Simulation summary

| Crystal | Space group | Case | Theory | Remark | Result | observed |
|---|---|---|---|---|---|---|
| orthorhombic CoNi4Ag3 | Cmmm, no. 65 | - | HSE | doubtful | atomic volume 14 Å³ per atom | - |
| cubic Sc5AgS8 | F-43m, no. 216 | - | SCAN+rVV10 | - | computed bandgap energy 1.7 eV | - |
| γ-Si3N4 | - | -0.8% uniaxial strain along [110] | GGA-PBEsol | doubtful: the differences between the cells may be largely numerical noise or rounding | effective mass of electrons 0.38 m0 | Si3N4 (amorphous): electron mass 0.5 m_e (film, approximate value) |
| tetragonal Nb3Zn2 | I4/mmm, no. 139 | - | r²SCAN | - | formation energy per atom 0.0 eV atom⁻¹ | - |
| C2H6N4Se2 | P21/c | at 4.5 GPa | rev-vdW-DF2 | doubtful: it relaxed to a cell whose proportions differ from the given one's by over 8% | effective mass of electrons 1.33 m0 | - |
| Ir8Ni | I4/mmm | -1.5% uniaxial strain along [100] | r²SCAN | - | length of lattice vector c 3.837 angstrom; density 21.39 g/cm3; average nearest-neighbor distance 2.651 angstrom; shortest Ni–neighbor distance in the first coordination shell 2.643 angstrom; largest Ni–ligand distance in the first coordination shell 2.703 angstrom; strain averaged over the two transverse directions 0.376 % | - |
| rhombohedral ordered Ge2.5Si2.5C2 | R3m, no. 160 | at 8 GPa | MACE-MPA-0 (machine-learned potential) | - | atomic volume 14 Å³ per atom | - |
| ReSnTeS2Se | Cm | +3% biaxial strain in the (010) plane, other dimensions held | r²SCAN | - | density of states within about 0.4 eV of the Fermi energy 0.375 states/eV per atom; strain energy 9.448 meV atom⁻¹; avg. in-plane stress (+ = tension) 1.822 GPa | - |
| orthorhombic Ag2HgSnS2Se2 | Fmm2, no. 42 | - | r²SCAN+D3(BJ) | doubtful | optical constant k at λ = 589 nm 0.761 | - |
| SbAs3Te6 | P21/m | +2.4% biaxial strain in the (001) plane | GGA-PBEsol | doubtful: it relaxed to a cell whose proportions differ from the given one's by over 8% | harmonic mean of the directional hole effective masses 0.267 m0; strain energy 3.795 meV atom⁻¹; avg. in-plane stress (+ = tension) 0.893 GPa | - |
| monoclinic TaNb5C3Te6 | Cm, no. 8 | - | rVV10 | - | density of states within about 0.4 eV of the Fermi energy 0.378 states/eV per atom; isotropic shear modulus μ (Hill approximation) 25.63 GPa; E_VRH 66.93 GPa; νH 0.305 | - |
| cubic IrSn | Pm-3m, no. 221 | - | GGA-PBEsol | - | density of states within about 0.4 eV of the Fermi energy 0.874 states/eV per atom; total-energy difference E − E_Cmcm 300.2 meV atom⁻¹ | - |
| orthorhombic MoMn3 | Cmcm, no. 63 | - | r²SCAN | doubtful: it includes the strain energy of another functional's geometry | formation energy per atom 0.3 eV atom⁻¹ | - |
| triclinic C6H5ClN2 | P-1, no. 2 | at 2 GPa | r²SCAN+D3(BJ) | - | softest optical mode frequency at q = 0 (negative if unstable) 47.66 cm-1 | - |
| orthorhombic CTe2 | Pbcn, no. 60 | - | PET-OMat-S+D3(BJ) (machine-learned potential) | - | softest optical mode frequency at q = 0 (negative if unstable) 18.82 cm-1 | - |
| CrPd5Cu2 | I4/mmm | - | LDA | not the ground state | net magnetization 0.4 μB per atom | - |
| In3P2As | I-4m2 | - | MACE-MPA-0 (machine-learned potential) | - | incompressibility 64 GPa | - |
| tetragonal U2OsC2 | I4/mmm, no. 139 | +3.6% biaxial strain in the (001) plane | GGA-PBEsol | - | net magnetization 0.1 μB per atom | - |
| rhombohedral ordered Mg0.25Cd0.5Zn0.25Te | R3m, no. 160 | R3m order with 10% unlike pairs | r²SCAN | - | formation energy per atom -0.7 eV atom⁻¹ | - |
| hexagonal CrWPt6 | P-6m2, no. 187 | - | GGA-PBEsol | doubtful: two programs disagree under PBEsol | density of states within about 0.2 eV of the Fermi energy 1.069 states/eV per atom | - |
| rhombohedral NbSeSH | R3m, no. 160 | -3% uniaxial strain along [11-20] | r²SCAN | - | harmonic mean of the directional hole effective masses 0.703 m0 | - |
| Ba3ZnSe4 | R-3c | -0.8% uniaxial strain along [0001] | GGA-PBEsol | - | atomic volume 31 Å³ per atom | - |
| HfVCoSi2 | I-4m2 | on the lattice of HfZrCoSi2 | HSE | - | density of states within about 0.2 eV of the Fermi energy 0.375 states/eV per atom; spin polarisation near the Fermi level 18.44 %; maximum local spin moment 2.630 Bohr magnetons | - |
| orthorhombic CoPt3 | Cmmm, no. 65 | - | r²SCAN | - | net magnetization 0.8 μB per atom | Co0.25Pt0.75 (Pm-3m): saturation moment per atom 0.7 μB |